| Crystal | Symmetry | Method | Remark | Result | measured |
|---|---|---|---|---|---|
| AgIn3Sb2Se2 | P-4m2 | r2SCAN+rVV10 | without scattering by electrons | a-axis lattice thermal conductivity at 300 K (r2SCAN, phonon BTE) 1.84 W m⁻¹ K⁻¹; component of the lattice thermal conductivity tensor along b at 300 K (DFT-r2SCAN, BTE) 1.84 W m⁻¹ K⁻¹; r2SCAN BTE lattice thermal conductivity along c at 300 K 0.73 W m⁻¹ K⁻¹; directionally averaged lattice thermal conductivity κl at 300 K for a monoisotopic composition (Peierls–Boltzmann equation, r2SCAN) 1.47 W m⁻¹ K⁻¹; max. principal κL (300 K, BTE, r2SCAN) 1.84 W m⁻¹ K⁻¹ | - |
| AlGa₂N₃ | Imm2 | r2SCAN | - | a-axis lattice thermal conductivity at 300 K (r2SCAN, phonon BTE) 149.62 W m⁻¹ K⁻¹; component of the lattice thermal conductivity tensor along b at 300 K (DFT-r2SCAN, BTE) 113.78 W m⁻¹ K⁻¹; r2SCAN BTE lattice thermal conductivity along c at 300 K 116.80 W m⁻¹ K⁻¹; thermal-conductivity-weighted median phonon mean free path at 300 K from r2SCAN BTE calculations 376.0 nm; directionally averaged lattice thermal conductivity κl at 300 K for a monoisotopic composition (Peierls–Boltzmann equation, r2SCAN) 136.72 W m⁻¹ K⁻¹; r2SCAN BTE 4ph share of heat-carrying phonon scattering at T = 300 K 2.4 % | - |
| SrZnO2 | Pnma | r2SCAN | - | a-axis lattice thermal conductivity at 300 K (r2SCAN, phonon BTE) 5.26 W m⁻¹ K⁻¹; component of the lattice thermal conductivity tensor along b at 300 K (DFT-r2SCAN, BTE) 6.48 W m⁻¹ K⁻¹; r2SCAN BTE lattice thermal conductivity along c at 300 K 3.89 W m⁻¹ K⁻¹; thermal-conductivity-weighted median phonon mean free path at 300 K from r2SCAN BTE calculations 24.9 nm; directionally averaged lattice thermal conductivity κl at 300 K for a monoisotopic composition (Peierls–Boltzmann equation, r2SCAN) 5.27 W m⁻¹ K⁻¹; r2SCAN BTE 4ph share of heat-carrying phonon scattering at T = 300 K 6.0 % | - |
| BiLaSrBaO₆ | P-1 | r2SCAN+rVV10 | - | a-axis lattice thermal conductivity at 300 K (r2SCAN, phonon BTE) 1.62 W m⁻¹ K⁻¹; component of the lattice thermal conductivity tensor along b at 300 K (DFT-r2SCAN, BTE) 1.60 W m⁻¹ K⁻¹; r2SCAN BTE lattice thermal conductivity along c at 300 K 1.53 W m⁻¹ K⁻¹; thermal-conductivity-weighted median phonon mean free path at 300 K from r2SCAN BTE calculations 17.8 nm; directionally averaged lattice thermal conductivity κl at 300 K for a monoisotopic composition (Peierls–Boltzmann equation, r2SCAN) 1.58 W m⁻¹ K⁻¹; r2SCAN BTE 4ph share of heat-carrying phonon scattering at T = 300 K 20.0 % | - |
| gamma-calcium sulfate | P6₂22 | r2SCAN | - | a-axis lattice thermal conductivity at 300 K (r2SCAN, phonon BTE) 2.34 W m⁻¹ K⁻¹; component of the lattice thermal conductivity tensor along b at 300 K (DFT-r2SCAN, BTE) 2.34 W m⁻¹ K⁻¹; r2SCAN BTE lattice thermal conductivity along c at 300 K 3.54 W m⁻¹ K⁻¹; thermal-conductivity-weighted median phonon mean free path at 300 K from r2SCAN BTE calculations 14.2 nm; directionally averaged lattice thermal conductivity κl at 300 K for a monoisotopic composition (Peierls–Boltzmann equation, r2SCAN) 2.75 W m⁻¹ K⁻¹; r2SCAN BTE 4ph share of heat-carrying phonon scattering at T = 300 K 16.1 % | CaSO4 (Cmcm): thermal conductivity = 5.23 W/(m K) (polycrystal, 98.9% dense, 302 K, steady-state measurement on a machined disk); CaSO4 (anhydrite, Cmcm): thermal conductivity = 4.76 W/(m K) (polycrystal, 298 K, mineral aggregate, average over orientations) |
| BaWN3 | P21/c | r2SCAN | - | a-axis lattice thermal conductivity at 300 K (r2SCAN, phonon BTE) 2.62 W m⁻¹ K⁻¹; component of the lattice thermal conductivity tensor along b at 300 K (DFT-r2SCAN, BTE) 3.87 W m⁻¹ K⁻¹; r2SCAN BTE lattice thermal conductivity along c at 300 K 2.05 W m⁻¹ K⁻¹; thermal-conductivity-weighted median phonon mean free path at 300 K from r2SCAN BTE calculations 20.8 nm; directionally averaged lattice thermal conductivity κl at 300 K for a monoisotopic composition (Peierls–Boltzmann equation, r2SCAN) 3.13 W m⁻¹ K⁻¹; r2SCAN BTE 4ph share of heat-carrying phonon scattering at T = 300 K 6.9 % | - |
| Cu2ZnSiTeS3 | Cm | r2SCAN | - | a-axis lattice thermal conductivity at 300 K (r2SCAN, phonon BTE) 6.48 W m⁻¹ K⁻¹; component of the lattice thermal conductivity tensor along b at 300 K (DFT-r2SCAN, BTE) 5.11 W m⁻¹ K⁻¹; r2SCAN BTE lattice thermal conductivity along c at 300 K 5.87 W m⁻¹ K⁻¹; thermal-conductivity-weighted median phonon mean free path at 300 K from r2SCAN BTE calculations 137.7 nm; directionally averaged lattice thermal conductivity κl at 300 K for a monoisotopic composition (Peierls–Boltzmann equation, r2SCAN) 5.74 W m⁻¹ K⁻¹; r2SCAN BTE 4ph share of heat-carrying phonon scattering at T = 300 K 12.6 % | - |
| GdSbTe₃ | R3m | r2SCAN+rVV10 | without scattering by spins | a-axis lattice thermal conductivity at 300 K (r2SCAN, phonon BTE) 2.77 W m⁻¹ K⁻¹; component of the lattice thermal conductivity tensor along b at 300 K (DFT-r2SCAN, BTE) 2.77 W m⁻¹ K⁻¹; r2SCAN BTE lattice thermal conductivity along c at 300 K 0.97 W m⁻¹ K⁻¹; directionally averaged lattice thermal conductivity κl at 300 K for a monoisotopic composition (Peierls–Boltzmann equation, r2SCAN) 2.19 W m⁻¹ K⁻¹; max. principal κL (300 K, BTE, r2SCAN) 2.77 W m⁻¹ K⁻¹ | - |